DFT results

Q: What does MACE-MPA-0 (machine-learned potential) give for B1 GaP?
A: The K$_{0}$ is 92 GPa.
Experimentally, GaP (zincblende, F-43m) has a bulk modulus of 90 GPa (300 K).

Task: estimate the PET-OMat-S (machine-learned potential) result for HfCuSn (P-62m).
Answer: K$_{0}$ 110 GPa

Task: estimate the DFT-r2SCAN result for Ti3Al (P63/mmc) (+3.6% shear strain between [1-100] and [0001]).
Answer: mean nearest-neighbour (NN) spacing 2.802 Å, minimum first-shell coordination distance d$_{min}$ of Ti 2.802 Å and first-shell Ti bond distance (max.) 2.947 Å

Q: What does DFT (LDA) give for Ag (Im-3m, no. 229)?
A: The calculated energy gap is 0.00 eV.
Experiment gives Ag (Fm-3m) a band gap of 0 eV (a metal, no gap).

Task: estimate the revTPSS result for Si$_{2}$PN$_{3}$ (P2$_{1}$, no. 4) (in the unit cell of Ge$_{2}$PN$_{3}$).
Answer: CBM effective mass 0.65 m_e

Q: What does HISS give for Hg$_{7}$In (Fm-3m, no. 225)?
A: The DOS near E$_{F}$ (about ±0.2 eV) is 0.238 states/eV per atom, the c$_{11}$ is 4.00 GPa, the c$_{12}$ is 23.33 GPa and the c$_{44}$ is 4.45 GPa.

Task: estimate the mBEEF result for Pt$_{4}$CoAl$_{5}$ (P4/mmm, no. 123) (remark: doubtful: it includes the strain energy of another functional's geometry).
Answer: heat of formation -1.05 eV atom⁻¹

Q: What does DFT-HSE06 give for V$_{4}$ZnAlC$_{2}$ (P-6m2, no. 187) (uniaxial strain ε = +2% along [1-100])?
A: The cell volume per atom is 11.8 Å3/atom.

Q: What does DFT (LDA) give for C10H8BrAs3O2 (P21/m) (remark: doubtful: it includes the strain energy of another functional's geometry)?
A: The heat of formation is 0.08 eV atom⁻¹.

Q: What does DFT-r2SCAN give for CrF$_{6}$ (R-3, no. 148)?
A: The calculated energy gap is 2.18 eV.

Q: What does DFT-PBEsol give for α-WB (I4$_{1}$/amd, no. 141) (uniaxial ε_[100] = +4.5%, ε$_{⊥}$ = 0)?
A: The DOS near E$_{F}$ (about ±0.2 eV) is 0.320 states/eV per atom, the strain energy is 33.34 meV per atom and the longitudinal stress in uniaxial tension (+) or compression (−) is 22.13 GPa.

Task: estimate the LAK result for monoclinic AgCNS.
Answer: calculated minimum vertical band gap 3.202 eV

Q: What does DFT-HSE06 give for Nb$_{6}$FeSb$_{2}$ (P-62m, no. 189)?
A: The K$_{0}$ is 187 GPa.

Q: What does rev-vdW-DF2 give for Hf$_{3}$SSe$_{2}$Te$_{3}$ (P3m1, no. 156) ((0001) in-plane biaxial strain of +0.8%)?
A: The DOS near E$_{F}$ (about ±0.2 eV) is 0.225 states/eV per atom, the strain energy is 1.021 meV per atom and the mean in-plane stress (negative in compression) is 0.793 GPa.

Task: estimate the DFT-r2SCAN result for MoPt$_{4}$ (I4/m, no. 87) ((001) in-plane biaxial strain of +1.2%).
Answer: lattice strain perpendicular to the (001) planes -1.328 %

Q: What does DFT-r2SCAN give for LiS8 (Cm) (at 4.5 GPa)?
A: The first-shell S bond distance (max.) is 1.891 Å and the change in cell volume is -13.98 %.

Q: What does r2SCAN+rVV10 give for AlB$_{2}$N$_{3}$ (Cm, no. 8) (at p = 3 GPa)?
A: The first-shell Al bond distance (max.) is 1.955 Å and the change in cell volume is -3.372 %.

Q: What does DFT-PBEsol give for Pt$_{3}$Cu$_{4}$Sn (C2/m, no. 12)?
A: The heat of formation is -0.20 eV atom⁻¹.

Q: What does DFT-HSE06 give for ScTaMoIr (F-43m, no. 216) (remark: without LO-TO splitting)?
A: The ω$_{max}$(Γ) is 275 cm^-1.

Task: estimate the DFT-r2SCAN result for Ta$_{3}$C$_{4}$ (Immm, no. 71) (in the unit cell of Ta$_{3}$B$_{4}$).
Answer: calculated energy gap 0.00 eV

Task: estimate the DFT-r2SCAN result for Ta$_{2}$SnO$_{6}$ (C2/c, no. 15) (uniaxial strain ε = +2% along [010]).
Answer: cell volume per atom 13.1 Å3/atom
When unstrained Ta2SnO6 (Cc) is measured, the volume is 12.85 Å³/atom (diffraction).

Task: estimate the DFT-PBEsol result for LaLu$_{5}$IrS$_{2}$ (Amm2, no. 38).
Answer: lowest optical phonon frequency at Γ (imaginary shown as negative) -42.74 cm^-1

Q: What does DFT-r2SCAN give for InSnPS$_{6}$ (R3, no. 146)?
A: The reciprocal of the direction-averaged inverse hole effective mass is 0.692 m_e.

Q: What does DFT-r2SCAN give for Cr$_{2}$Ru (Fd-3m, no. 227) (at p = 4.5 GPa)?
A: The calculated energy gap is 0.00 eV.